DFT results

Calculations on Ba1 Cu1 F1 S1 [P4/nmm] with LDA yield a lowest optical-branch frequency at the BZ center (negative for an imaginary mode) of 57.52 cm-1, a mean high-frequency relative permittivity of 5.854 and a polarization-averaged long-wavelength refractive index of 2.420. Calculations on a 2D form of Ga1 In1 Se1 Te1 (in-plane εxx = εyy = -1.2%) with PBEsol (remark: doubtful) yield an IP of 4.7 eV. With rev-vdW-DF2, we obtain for B1 C2 N1 [P222_1] ((010) plane strained biaxially by -0.8%) a calculated electronic band gap of 2.3 eV. Experimentally, unstrained B1 C2 N1 (phase not stated) has a band gap of 2.0 eV. Calculations on Bi1 Li1 O2 [P4mm] with r2SCAN yield a direction-averaged hole mass mh (harmonic mean) of 0.854 mₑ. Calculations on Br6 Na3 P1 [Fm-3m] (external pressure of 1 GPa) with PBE yield a cell parameter a of 10.65 Å, a volumetric mass density of 3.181 g/cm^3, a mean nearest-neighbour distance of 2.813 Å and a d_avg (Na site to first-shell neighbours) of 3.572 Å. Calculations on Co1 Ni3 Si8 [Cmmm] (+3% strain along [001], no Poisson relaxation) with MACE-MPA-0 (machine-learned potential) yield an elastic strain energy of 8.964 meV atom⁻¹ and a uniaxial stress (tension positive) of 6.866 GPa. With PBEsol, we obtain for Na1 S2 Ti1 [R-3m] a calculated electronic band gap of 0.0 eV. With PBEsol, we obtain for GaAlO3 [R3] (+2% biaxial strain in the (0001) plane) a calculated direct band gap of 3.664 eV. Experiment gives GaAlO3 (alloy, R-3c) a band gap of 6.45 eV (film, XPS energy-loss onset). Calculations on Bi2 I2 O1 S1 [P-4m2] with PBE+D3(BJ) yield a heat of formation of -0.7 eV atom⁻¹. Calculations on Fe1 In1 Li2 O4 [I-4m2] with PBE yield a magnetic moment per atom of 0.5 Bohr magnetons per atom. With r2SCAN+rVV10, we obtain for Si1 Te1 Zr1 [P4/nmm] ((100) plane strained biaxially by +1%) an elastic strain energy of 1.785 meV atom⁻¹ and an average in-plane stress (σxx + σyy)/2 (tensile > 0) of 1.272 GPa. Calculations on MgSeO4 [Cmcm] with CHGNet 0.3.0 (machine-learned potential) yield a lowest optical-branch frequency at the BZ center (negative for an imaginary mode) of 97.65 cm-1. Calculations on CaAgIn10 [P6/mmm] with PET-OMAD-S (machine-learned potential) yield a lowest optical-branch frequency at the BZ center (negative for an imaginary mode) of -67.35 cm-1. Calculations on GeC7 [P-43m] (+0.5% biaxial strain in the (001) plane) with r2SCAN yield an electron effective mass of 0.41 mₑ. Calculations on C2 Nb1 Si2 Sn1 [Imm2] (external pressure of 3 GPa) with LDA yield a D(E) averaged from about 0.2 eV below to about 0.2 eV above EF of 0.461 states/eV per atom. With rev-vdW-DF2, we obtain for SnPt2S6 [P-31m] (+2% biaxial strain in the (0001) plane) an electron effective mass of 0.77 mₑ. With revTPSS, we obtain for Hf1 O9 Pb3 Ti2 [Pmm2] (remark: doubtful) a direction-averaged hole mass mh (harmonic mean) of 0.534 mₑ. With SevenNet-0 (machine-learned potential), we obtain for Nb1 O8 Ti3 [C222] a modulus of rigidity (Hill average) of 36.84 GPa and a VRH-averaged elastic modulus E of 102.5 GPa. With PET-OMAD-S (machine-learned potential), we obtain for LiZnB2 [P-6m2] (at 6 GPa) a volume per atom of 10 Å^3/atom. With r2SCAN, we obtain for H2 Mg2 O5 Si1 [Imm2] ((001) plane strained biaxially by +1%) an elastic strain energy of 0.945 meV atom⁻¹ and an average in-plane stress (σxx + σyy)/2 (tensile > 0) of 1.549 GPa. With LDA, we obtain for As1 Au1 Cl1 Sc1 [P3m1] (fixed AuInAsCl cell) (remark: doubtful) a D(E) averaged from about 0.2 eV below to about 0.2 eV above EF of 0.702 states/eV per atom and an average band velocity magnitude at EF of 1.277 10⁵ m/s. Calculations on hexagonal-diamond Ge ((10-10) plane strained biaxially by -0.8%) with GFN1-xTB (tight binding) yield a lowest optical-branch frequency at the BZ center (negative for an imaginary mode) of 47.61 cm-1. Calculations on NaAgCl2 [P3m1] with LDA yield a volume per atom of 20 Å^3/atom. Calculations on corundum-type In2O3 [R-3c] with MACE-MPA-0 (machine-learned potential) yield an E − E(Ia-3) of 23.16 meV atom⁻¹. Calculations on Te4 Ti3 [C2/m] ((001) plane strained biaxially by +1%, remaining dimensions unchanged) with PBE yield a mean nearest-neighbour distance of 2.769 Å, a shortest Ti nearest-neighbour distance of 2.723 Å and a first-shell Ti bond distance (max.) of 3.445 Å. With GFN1-xTB (tight binding), we obtain for V4HfCN4 [R3m] (remark: doubtful: it relaxed to a cell whose proportions differ from the given one's by over 8%) a modulus of rigidity (Hill average) of 95.27 GPa, a VRH-averaged elastic modulus E of 245.6 GPa, a c11 of 365.5 GPa, a c12 of 184.0 GPa, a c13 of 97.95 GPa and a c33 of 291.8 GPa. With r2SCAN+rVV10, we obtain for Ga2AlInN2As2 [P3m1] (remark: doubtful: it includes the strain energy of another functional's geometry) a heat of formation of -0.1 eV atom⁻¹. With PBE, we obtain for In1 O4 Sc1 Zn1 [R3m] ((0001) plane strained biaxially by +1%) an elastic strain energy of 2.193 meV atom⁻¹ and an average in-plane stress (σxx + σyy)/2 (tensile > 0) of 2.843 GPa. With SevenNet-0 (machine-learned potential), we obtain for Pt2 Si1 [P6_3/mmc] (remark: doubtful: it relaxed to a cell whose proportions differ from the given one's by over 8%) a volume per atom of 15 Å^3/atom. Measurements on Pt2 Si1 (I4/mmm) find a volume of 15.49 Å³/atom (diffraction). With PBEsol, we obtain for WC-type MoP a D(E) averaged from about 0.2 eV below to about 0.2 eV above EF of 0.392 states/eV per atom and an average band velocity magnitude at EF of 6.202 10⁵ m/s. Calculations on In2 N1 Sb1 [R3m] with PBE+D3 yield a D(E) averaged from about 0.2 eV below to about 0.2 eV above EF of 0.358 states/eV per atom and an average band velocity magnitude at EF of 4.800 10⁵ m/s. Calculations on Al1 Co2 Si2 [P-3m1] (+3.38% shear, axes [11-20] and [0001]) with LDA yield a D(E) averaged from about 0.2 eV below to about 0.2 eV above EF of 0.302 states/eV per atom.